DFT results

1. ordered Si1.5Ge1.5N4 (space group #166): revPBE (remark: doubtful: it includes the strain energy of another functional's geometry) Ge3N4–Si3N4 mixing energy (Fd-3m endmembers as reference) 81.24 meV/atom
2. ordered Hf0.5Ti0.5Si(010) surface (space group #11), thickness t = 5.6 Å: PBEsol work function Φ 4.02 eV
3. orthorhombic ZnGeN2(100) surface, thickness t = 10.9 Å: PBEsol computed direct band gap 1.134 eV; vs measured: bulk ZnGeN2 (beta-NaFeO2-type orthorhombic, Pna21): band gap = 3.4 eV (powder, UV-vis diffuse reflectance)
4. KO3Br (space group #160), point defect V_{O}×, simulation box of 45 atoms: PBE mean outward NN displacement Δr around the defect -0.209 Å, largest displacement magnitude among host-lattice atoms 0.311 Å
5. GaTe, point defect V_{Te}× in a sheet, simulation box of 36 atoms: RPBE (remark: doubtful) electron affinity (EA) 4.24 eV
6. Y2ScAlN4 (space group R3m), (11-20) surface, 4.9 Å film: PBE electron affinity (EA) 2.90 eV
7. TaWS2Se2 (space group #156), point defect V_{Ta}×, simulation box of 24 atoms: optB88-vdW DOS near EF (about ±0.4 eV) 0.259 states/eV per atom
8. ordered Hf0.25Ti0.75O2 (space group #71): GFN1-xTB (tight binding) mean atomic volume 9.7 Å³/atom
9. Be2MnCo(110) surface (space group #225), thickness t = 5.6 Å: optB88-vdW computed VBM–CBM gap 0.00 eV
10. NbTa3Se8 (space group C2/m): optB88-vdW DOS near EF (about ±0.4 eV) 0.622 states/eV per atom
11. TaMoSSe3 (space group #156): r2SCAN+D3(BJ) E_form -0.92 eV/atom
12. ordered InSe0.5S0.5 (space group #160), 2D sheet, 3-layer-thick film: r2SCAN+D4 average electron effective mass 0.19 m₀
13. ordered Sc0.8In0.2N (space group #166), point defect V_{N}× (site 1 of 3), 30-atom simulation cell, with respect to the elemental phases: PET-MAD-S 1.6 (machine-learned potential) formation enthalpy 4.43 eV
14. InGa2AsSb2 (space group #119): LDA computed occupied-unoccupied gap 0.000 eV
15. Sc3InGa2N6 (space group #5): PBE avg. distance from In to its 6 NNs 2.305 Å, avg. distance from Ga to its 6 NNs 2.207 Å
16. CdZn4Se3Te2(11-20) surface (space group #160), thickness t = 4.2 Å: optB88-vdW electron affinity (EA) 3.05 eV
17. SnPtSe4 (space group #13), 2D sheet, layer count 1: rev-vdW-DF2 valence band maximum below the vacuum level 6.08 eV
18. PbSn2SSe2(10-10) surface (space group #164), thickness t = 10.9 Å: PBEsol mean nearest-neighbour distance 2.769 Å, extent of the slab's atomic coordinates along the surface normal 9.749 Å, shortest interatomic contact 2.678 Å
19. Ti2AgCu (space group #99): r2SCAN+SOC DOS near EF (about ±0.2 eV) 0.547 states/eV per atom, avg. Fermi velocity vF 3.933 10⁵ m/s
20. MoO3 (space group P6/mmm): r²SCAN computed VBM–CBM gap 0.22 eV; vs measured: MoO3 (Pnma): optical gap = 3.05 eV
21. HfSnSe2Te2 (space group #10), 2D sheet, 2-layer-thick film: r²SCAN work function Φ 5.70 eV
22. 3R-MoSe2 (space group #160), 2D sheet, 3-layer-thick film: HSE06@PBE computed VBM–CBM gap 1.38 eV; vs measured: MoSe2 (3-layer polytype, R3m): optical gap = 1.4 eV (nanostructure, 2 layers, 4 K, photoluminescence)
23. alpha-Li3N, point defect Ni_{Li} (6-fold site), sublattice concentration 1/24: LDA cell spin magnetic moment 1.042 μ_B, largest single-site spin moment (m_max) 0.694 μ_B
24. 1T-IrTe2(10-11) surface, thickness t = 8.6 Å: PBE DOS near EF (about ±0.2 eV) 0.706 states/eV per atom